Simulation summary

With DFT (r2SCAN), we obtain for monoclinic Cs4PtO4 in C2/m ((001) in-plane biaxial strain of +3%) a density of states within about 0.2 eV of the Fermi level of 1.317 states/eV per atom, an energy relative to the unstrained cell of 8.520 meV/atom and a mean in-plane stress, positive in tension of 1.769 GPa.

With hybrid DFT (HSE06), we obtain for trigonal Pu2O2Te in P-3m1 (remark: doubtful) a calculated band gap of 0.0 eV. Measurements on Pu2O2Te (I4/mmm) find a band gap of 0.65 eV (resistivity against temperature).

With DFT (LDA), we obtain for trigonal Pt3TeS3Se2 in P3m1 ((0001) in-plane biaxial strain of -1%) a density of states within about 0.2 eV of the Fermi level of 0.199 states/eV per atom.

Calculations on orthorhombic AgCuCoSn in Pmmm with PET-OMat-S (machine-learned potential) yield a bulk modulus of 116 GPa.

With DFT (LDA), we obtain for monoclinic C6H8As2O4S in P2_1/m a calculated smallest direct gap of 1.312 eV.

With DFT (r2SCAN), we obtain for monoclinic Cr3WB4 in Pc a volume of 9 Å³/atom.

Calculations on Ge2CdBi2 in I4/mmm (on the lattice of Sn2CdBi2) with hybrid DFT (HSE06) yield a density of states within about 0.2 eV of the Fermi level of 0.515 states/eV per atom.

With DFT (r2SCAN), we obtain for Y6Fe4AgAu in I4/mmm (remark: doubtful: it relaxed to a cell whose proportions differ from the given one's by over 8%) a bulk modulus of 66 GPa.

Calculations on tetragonal Cs3Au2I in P4/mmm with DFT (LDA) yield an elastic Debye temperature of 125.7 K.

Calculations on K2RbAsF6 in Fm-3m with MS-PBEl yield a volume of 21 Å³/atom.

With DFT-PBEsol, we obtain for cubic Pd7Sn in Fm-3m a formation energy of -0.3 eV/atom.

With hybrid DFT (HSE06), we obtain for tetragonal SrTe3 in P-42_1m (pressurized to 1 GPa) a lattice constant a of 7.796 Å, a lattice constant c of 4.232 Å, a density of 6.074 g/cm³, a mean distance to the nearest neighbour of 2.961 Å, a shortest distance from Sr to its first shell of neighbours of 3.497 Å and a longest distance from Sr to its first shell of neighbours of 4.232 Å.

With DFT-PBEsol, we obtain for orthorhombic PbCdSe2 in Pmc2_1 a hole mass (harmonic mean over directions) of 0.553 m_e and a median energy of the optical transitions of 3.800 eV.

With DFT (r2SCAN), we obtain for monoclinic NaTiPO5 in C2/c (remark: doubtful) an electron effective mass of 1.78 m_e.

Calculations on Cu2Cr3NbS8 in R-3m with SevenNet-0 (machine-learned potential) yield a volume of 18 Å³/atom.

Calculations on tetragonal Sr4MgS5 in I4/mmm with DFT (r2SCAN) yield a hole mass (harmonic mean over directions) of 0.691 m_e.

Calculations on orthorhombic TaNbMo2 in Pmmm ((010) in-plane biaxial strain of -3%) with hybrid DFT (HSE06) yield a volume of 16 Å³/atom.

With hybrid DFT (HSE06), we obtain for trigonal CdPtF6 in P-31c (in the unit cell of ZnPtF6) a calculated band gap of 4.6 eV.

Calculations on AgYS2 in R3m with DFT (r2SCAN) yield an electron effective mass of 0.61 m_e.

Calculations on cubic HfZrW4 in F-43m (in the unit cell of HfZrCo4) with HSE12s+SOC yield a density of states within about 0.2 eV of the Fermi level of 0.321 states/eV per atom.

Calculations on LaIrCoO6 in P312 (at 4 GPa) with hybrid DFT (HSE06) (remark: doubtful) yield a calculated band gap of 1.0 eV.

Calculations on monoclinic BaCuNiF6 in C2 with MACE-MPA-0 (machine-learned potential) yield a lowest optical phonon at the zone centre (negative if imaginary) of 71.09 cm⁻¹.

Calculations on trigonal CaSn2Se3 in P-3m1 with DFT (LDA) yield a calculated band gap of 0.3 eV.

Calculations on hexagonal NaAlO2 (sodium aluminate) in P6_3/mmc with WC yield an electron effective mass of 0.37 m_e.

With MACE-MPA-0 (machine-learned potential), we obtain for orthorhombic SrNiPdGeSi in Pma2 a lowest optical phonon at the zone centre (negative if imaginary) of 52.05 cm⁻¹.

With DFT (r2SCAN), we obtain for cubic HfSiO4 (hafnium silicate) in F-43m (uniaxially strained by +1.2% along [110]) a lowest optical phonon at the zone centre (negative if imaginary) of 42.70 cm⁻¹, a mean electronic relative permittivity of 2.156 and a long-wavelength refractive index (mean over directions) of 1.468. Experiment gives unstrained HfSiO4 (phase not stated) an electronic permittivity of 3.8.

With HSE06+D3, we obtain for tetragonal O (oxygen) in P4_2/mnm (pressurized to 3 GPa) a calculated band gap of 3.2 eV.

Calculations on hexagonal ScV2 in P6/mmm ((0001) in-plane biaxial strain of +1%) with DFT (LDA) yield a calculated band gap of 0.0 eV.

With DFT (r2SCAN), we obtain for YCo2Zn in Pmma a formation energy of -0.3 eV/atom.

With rVV10, we obtain for triclinic Pb4H6Cl10Si4 in P-1 (pressurized to 1.5 GPa) a volume of 22 Å³/atom.

Calculations on orthorhombic Mg8SeTe7 in Pmm2 with DFT (LDA) yield a volume of 32 Å³/atom.

Calculations on tetragonal NaLiRaSnSe4 in I-4 (-2.4% biaxial strain in (001), no Poisson relaxation) with DFT-PBEsol yield an onset of strong absorption (10 per μm) of 2.514 eV, a reflectance at 589 nm of 26.32 %, a refractive index at 589 nm of 3.107, an extinction coefficient at 589 nm of 0.035, a refractive index at 193 nm of 1.850 and an extinction coefficient at 193 nm of 2.023.